First-principles data

## CrB-type ZrNi
revPBE results
volume per atom: 17.1 Å^3/atom
lab value: volume = 16.65 Å³/atom (diffraction)